Calculated properties

DFT (PBEsol) gives the CoPd$_{3}$S$_{4}$ (111) surface [P4$_{2}$/m] a WF of 5.23 eV.

DFT (r2SCAN) gives the Mn$_{2}$Ni$_{4}$Al$_{3}$ (110) surface [I4/mmm] a WF of 4.62 eV.

r2SCAN+rVV10 predicts that the MoCr$_{2}$Mn$_{2}$ (102) surface [I4/mmm] has a WF of 4.09 eV.

r2SCAN+rVV10 predicts that the SnSe$_{2}$ (210) surface [Pa$\bar{3}$] has a WF of 4.88 eV. Measurements on SnSe2 (1T (CdI2-type), P-3m1) find a work function of 5.35 eV (film, (001) face, UPS).

DFT (r2SCAN) predicts that the MoMn (001) surface [Cmme] has a WF of 4.52 eV.

DFT (r2SCAN) gives the V$_{3}$B$_{4}$ (112) surface [Immm] a WF of 4.72 eV.

DFT (r2SCAN) predicts that the MoFe$_{3}$Al$_{6}$Si$_{2}$ (110) surface [P4/nmm] has a WF of 4.47 eV.

r2SCAN+D4 gives the (02-21) surface of GaSbPo2 [R-3m] a WF of 4.22 eV.

DFT (r2SCAN) gives the Hf$_{2}$Fe$_{9}$Ge$_{4}$Si$_{2}$ (0001) surface [R$\bar{3}$m] a WF of 4.99 eV.

DFT (r2SCAN) gives the (100) surface of LaFe5P3 [Pnma] a WF of 2.73 eV.

DFT (r2SCAN) gives the (10-12) surface of Mn2Co3NiSi3 [P63/mcm] a WF of 4.53 eV.

DFT (r2SCAN) gives the Th$_{2}$Mn$_{3}$Al (0001) surface [R$\bar{3}$m] a WF of 3.12 eV.

DFT (r2SCAN) predicts that the Cr$_{6}$PdGa$_{4}$ (001) surface [P4/mmm] has a WF of 4.28 eV.

DFT (PBEsol) gives the (100) surface of ZrTaCo2 [P21/m] (no spin) a WF of 2.87 eV.

DFT (r2SCAN) predicts that the L21 Fe$_{2}$TiAl (311) surface has a WF of 3.70 eV.

DFT (r2SCAN) predicts that the LiCoMn$_{2}$S$_{4}$ (001) surface [I$\bar{4}$2m] has a WF of 5.91 eV.

DFT (r2SCAN) gives the (11-20) surface of VCr2P3 [P63/mcm] a WF of 5.32 eV.

DFT (r2SCAN) predicts that the V$_{9}$TlSn$_{2}$ (0001) surface [P$\bar{3}$c1] has a WF of 3.85 eV.

DFT (r2SCAN) gives the LuRu (110) surface [Pm$\bar{3}$m] a WF of 3.96 eV.

DFT (r2SCAN) gives the Mo$_{3}$C$_{2}$ (013) surface [Fddd] a WF of 4.27 eV.

DFT (r2SCAN) predicts that the (10-10) surface of CoAuO2 [P63/mmc] (no spin) has a WF of 4.84 eV.

DFT (r2SCAN) predicts that the (110) surface of Er4MgCo [F-43m] (no spin) has a WF of 3.37 eV.

r2SCAN+rVV10 predicts that the AgAsSe (010) surface [Pnma] has a WF of 5.21 eV.

DFT (r2SCAN) predicts that the Hf$_{3}$Ta$_{3}$Bi$_{2}$ (0001) surface [R32] has a WF of 3.79 eV.

r2SCAN+rVV10 predicts that the InPa$_{2}$S$_{6}$ (21$\bar{3}$0) surface [P$\bar{3}$] has a WF of 5.13 eV.

DFT (r2SCAN) predicts that the (10-12) surface of La3Ni26 [P-3m1] has a WF of 3.85 eV.

DFT (r2SCAN) predicts that the NbMnAs (112) surface [Pnma] has a WF of 4.15 eV.

DFT (r2SCAN) predicts that the Na$_{2}$MgIn$_{7}$ (112) surface [P$\bar{4}$m2] has a WF of 3.82 eV.

DFT (r2SCAN) gives the Mn$_{3}$Al (21$\bar{3}$1) surface [P6$_{3}$/mmc] a WF of 4.04 eV.

DFT (r2SCAN) gives the MnIrSi (100) surface [Pnma] a WF of 3.82 eV.

DFT (r2SCAN) predicts that the (111) surface of NbV4CrAu2 [P-4m2] has a WF of 4.04 eV.

DFT (r2SCAN) predicts that the TaMn (110) surface [Pm$\bar{3}$m] (without spin polarization) has a WF of 4.73 eV.